crystal; space group; system; method; remark; result; expt.
orthorhombic HgSe; Pnma; biaxial ε∥ = -2.25%, (100) plane; HSE06+D3(BJ); -; "calculated minimum direct energy gap 0.727 eV; total energy per atom referenced to zero strain 5.900 meV/atom; average in-plane stress (tensile positive) -1.576 GPa"; unstrained HgSe (F-43m): band gap 0.0 eV (zero-gap material)
cubic CaF2; Fm-3m; -1% uniaxial strain parallel to [110]; HISS; -; calculated minimum direct energy gap 10.89 eV; unstrained CaF2 (fluorite, Fm-3m): smallest direct gap 11.7 eV (single crystal, Γ15-Γ1 interband transition, above exciton peak, reflection spectra)
YSc2GaN4; Pmmm; -; HSE06; -; calculated minimum direct energy gap 1.606 eV; -
orthorhombic InS; -; -; MN12-SX; -; calculated minimum direct energy gap 2.142 eV; smallest direct gap 2.58 eV (orthorhombic, single crystal, 10 K, optical absorption)
cubic ordered Sr0.75Ca0.25O; Pm-3m; +0.5% uniaxial strain parallel to [001]; RS-DDH; -; calculated minimum direct energy gap 5.625 eV; -
orthorhombic Mg2PN3; Cmc2_1; +0.5% uniaxial strain parallel to [001]; SOGGA11-X; -; calculated minimum direct energy gap 8.061 eV; -
cubic ordered Al0.25In0.75P; P-43m; -1% uniaxial strain parallel to [111]; HSE06; -; calculated minimum direct energy gap 2.039 eV; Al0.25In0.75P (alloy, P63mc): band gap 2.05 eV (nanostructure, 300 K, cathodoluminescence)
wurtzite AlSb; P63mc; -0.75% biaxial strain in the (0001) plane; mBJ; -; calculated minimum direct energy gap 1.644 eV; unstrained AlSb (F-43m): smallest direct gap 2.22 eV (300 K, optical)
enargite Cu3AsS4; -; biaxial ε∥ = +1%, (100) plane; r²SCAN; doubtful: the gap is so narrow that the bands may be crossed or inverted; calculated minimum direct energy gap 0.120 eV; unstrained Cu3AsS4 (Pmn21): smallest direct gap 1.44 eV (optical and photocurrent spectra)
monoclinic Zn6Te5S; Cm; +2% equibiaxial strain in (001), other strain components zero; M05-2X; -; calculated minimum direct energy gap 4.071 eV; -
orthorhombic K2CaH3F; Immm; -; HSE06; -; calculated minimum direct energy gap 4.517 eV; -
wurtzite BeO; -; -; LDA; -; calculated minimum direct energy gap 7.645 eV; band gap 10.6 eV